Computed values

| compound | space group | system | measured | functional | remark | result |
|---|---|---|---|---|---|---|
| monoclinic ordered Hf<sub>0.5</sub>Zr<sub>0.5</sub>O<sub>2</sub> | Pc, no. 7 | +0.8% axial strain in the [010] direction | - | HSE06@PBE | - | calculated lowest direct bandgap 6.279 eV |
| titanium dioxide-II | - | (100) in-plane biaxial strain of +1.5% | - | Buckingham (force field) | - | ΔE vs. the undeformed cell 3.482 meV per atom; average in-plane normal stress (+ tensile, − compressive) 3.680 GPa |
| orthorhombic magnesium silicon nitride | Pna2<sub>1</sub>, no. 33 | - | - | DFT (PBE) | - | hole conductivity effective mass (directional harmonic mean) 1.436 m₀ |
| wurtzite gallium nitride | P6<sub>3</sub>mc, no. 186 | (0001) in-plane biaxial strain of +3% | unstrained GaN (P63mc): volume = 11.52 Å³/atom (diffraction) | RPBE+D3 | - | volume 13 A^3/atom |
| HfWSi4 | F222 | - | - | DFT (PBE) | - | ρ<sub>calc</sub> 8.795 g cm⁻³; mean nearest-neighbor separation 2.550 Å; unit-cell edge length a 4.822 Å; unit cell dimension b 8.586 Å; lattice constant c 8.658 Å; average distance from the Hf site to its 14 nearest neighbors 2.896 Å |
| rhombohedral ordered Cd<sub>0.5</sub>Zn<sub>0.5</sub>Se<sub>0.5</sub>Te<sub>0.5</sub> | R3m, no. 160 | +1% axial strain in the [1-100] direction | - | DFT (PBEsol) | without LO-TO splitting | highest phonon wavenumber at q = 0 (without LO–TO splitting) 206 1/cm |
| rhombohedral LiInPCl | R3m, no. 160 | external pressure of 8 GPa | - | GW (G0W0@PBE) | - | calculated lowest direct bandgap 2.010 eV |
| boron nitride | - | free-standing 2D crystal, biaxial in-plane strain ε = +1.6% | - | DFT (r2SCAN) | - | calculated lowest direct bandgap 5.294 eV |
| cubic BaCrO<sub>3</sub> | Pm-3m, no. 221 | keeping the BaMoO<sub>3</sub> lattice | - | DFT (PBEsol) | - | bulk modulus K 114 GPa |
| paraelectric LiNbO3 | R-3c | - | LiNbO3 (R3c): optical gap = 3.91 eV (UV absorption edge at an absorption coefficient of 20 cm-1) | DFT (r2SCAN) | - | calculated electronic band gap 3.0 eV |
| orthorhombic NbOTe | Cmmm, no. 65 | - | - | SevenNet-0 (machine-learned potential) | - | Voigt–Reuss–Hill shear modulus 21.13 GPa; E<sub>Hill</sub> 58.03 GPa |
| orthorhombic Co<sub>2</sub>IrAg | Pmm2, no. 25 | - | - | DFT (r2SCAN) | doubtful: it includes the strain energy of another functional's geometry | formation energy from the elements 0.3 eV/atom |
| monoclinic Na<sub>2</sub>Be<sub>2</sub>O<sub>3</sub> | P2<sub>1</sub>/c, no. 14 | +1.12% shear, axes [001] and [010] | - | DFT (PBEsol) | - | ΔE vs. the undeformed cell 0.307 meV per atom; shear stress 0.953 GPa |
| orthorhombic Pd<sub>2</sub>Ni<sub>5</sub> | Immm, no. 71 | - | - | EAM (force field) | - | volume 12 A^3/atom |
| tetragonal ordered Ba<sub>0.5</sub>Ca<sub>0.5</sub>TiO<sub>3</sub> | I-42m, no. 121 | keeping the SrCaTi<sub>2</sub>O<sub>6</sub> lattice | - | SevenNet-0 (machine-learned potential) | without LO-TO splitting | highest phonon wavenumber at q = 0 (without LO–TO splitting) 798 1/cm |
| Ce2Al2GeSi | Imm2 | -2% uniaxial strain along [001] | - | DFT (PBE) | - | unit-cell edge length a 4.249 Å; unit cell dimension b 4.271 Å; lattice constant c 14.43 Å; ρ<sub>calc</sub> 5.515 g cm⁻³; mean nearest-neighbor separation 2.670 Å; distance from aluminum to the closest atom in its first coordination shell 2.400 Å |
| gamma-Nb4N3 | I4/mmm | -0.8% biaxial strain in the (001) plane | - | DFT (PBE) | - | DOS within ~0.2 eV of E<sub>F</sub> 0.377 states/eV per atom |
| Sb<sub>2</sub>Se<sub>2</sub>Te | - | free-standing 2D crystal | - | HSE06@PBE | - | calculated electronic band gap 1.2 eV |
| hexagonal Zr<sub>3</sub>Si<sub>3</sub>N<sub>8</sub> | P-6, no. 174 | keeping the Ge<sub>3</sub>Si<sub>3</sub>N<sub>8</sub> lattice | - | DFT (r2SCAN) | doubtful: a control may not isolate what it is meant to, or may not be quite as described | calculated lowest direct bandgap 1.443 eV |
| monoclinic ordered Si<sub>0.5</sub>Ge<sub>0.5</sub> | Cm, no. 8 | - | - | DFT (PBE) | - | distance from germanium to the closest atom in its first coordination shell 2.429 Å; maximum distance from Ge to its first-shell neighbors 2.488 Å |
| orthorhombic ordered TiIn<sub>0.25</sub>Al<sub>0.75</sub> | Cmmm, no. 65 | - | - | DFT (PBEsol) | - | volume 16 A^3/atom |
| TaSi5Ge6 | C2 | - | - | GFN1-xTB (tight binding) | - | volume 23 A^3/atom |
| Ta2NbWRu4 | P4mm | at 2 GPa | - | DFT (r2SCAN) | - | volume 16 A^3/atom |
| NbMoN2 | P-6m2 | at 2.5 GPa | - | DFT (PBEsol) | - | wavenumber of the lowest-lying optical phonon at the Brillouin zone centre (negative if imaginary) 188.1 1/cm |
| tetragonal aluminum arsenate | I-4, no. 82 | -3% axial strain in the [001] direction | - | DFT (PBEsol) | without LO-TO splitting | highest phonon wavenumber at q = 0 (without LO–TO splitting) 947 1/cm |
| B1 sodium iodide | - | external pressure of 1 GPa | NaI (Fm-3m) at ambient pressure: melting point = 933 K (evaluated literature value) | DFT (r2SCAN) | - | temperature of fusion (T<sub>fus</sub>) 1137 K |
| monoclinic CoPt<sub>7</sub>Ni<sub>6</sub> | C2/m, no. 12 | - | - | EAM (force field) | - | bulk modulus K 217 GPa |
| AgLaO2 | R-3m | on the lattice of KLaO2 | - | DFT (LDA) | - | wavenumber of the lowest-lying optical phonon at the Brillouin zone centre (negative if imaginary) -67.05 1/cm; mean electronic dielectric constant ε<sub>∞</sub> 5.710; orientationally averaged refractive index in the long-wavelength limit 2.390 |
| copper(I) bromide | - | free-standing 2D crystal | - | GFN1-xTB (tight binding) | - | effective mass of electrons 0.81 m₀ |
| tetragonal Ba<sub>3</sub>Ti<sub>2</sub>SnO<sub>9</sub> | P4/mmm, no. 123 | (100) in-plane biaxial strain of +0.8% | - | DFT (PBE) | - | effective mass of electrons 0.67 m₀ |
| PbGeF8 | C2/m | - | - | DFT (LDA) | - | effective mass of electrons 0.72 m₀ |
| tetragonal Nb<sub>2</sub>S<sub>5</sub> | I4/mmm, no. 139 | - | - | SevenNet-0 (machine-learned potential) | - | bulk modulus K 68 GPa |